First-principles data

Crystal & Space group & System & Theory & Calculated lowest direct bandgap [eV] & measured \\
\hline
Cd$_2$SeTe & P3m1 & +3% (0001) biaxial strain & HSE06 hybrid DFT & 1.060 & - \\
spinel zinc gallate & - & - & PBEsol+D3 & 2.768 & - \\
YInN2 & R-3m & - & r2SCAN meta-GGA & 2.480 & - \\
ZrHfS$_4$ & C2/m & - & optB88-vdW & 0.869 & - \\
low quartz (silica) & - & under uniaxial strain of -1% in the [11$\bar{2}$0] direction & HSE06@PBE & 7.978 & unstrained SiO2 (P42/mnm): optical gap 8.75 eV (single crystal, 290 K, optical absorption threshold) \\
AgCuCs$_6$O$_2$ & P$\bar{6}$m2 & -1% (0001) biaxial strain & TPSS & 1.617 & - \\
GaSc$_5$N$_6$ & P4/mmm & - & PBE0 & 1.803 & - \\
GeSiO$_4$ & I4$_1$md & - & PBEsol+U & 2.662 & - \\
ZrSSe & - & nanosheet & GGA-PBE & 1.260 & - \\
Hg$_3$CdBr$_8$ & P$\bar{4}$2m & +1% (001) biaxial strain & PBE0@PBE & 3.315 & - \\
WSeTe & P6$_3$mc & uniaxially strained by +2% along [11$\bar{2}$0], zero transverse strain & HSE06@PBE & 1.808 & - \\
Mo$_2$W$_2$S$_3$Te$_5$ & Pm & uniaxially strained by +1.5% along [100], zero transverse strain & r2SCAN meta-GGA & 0.839 & - \\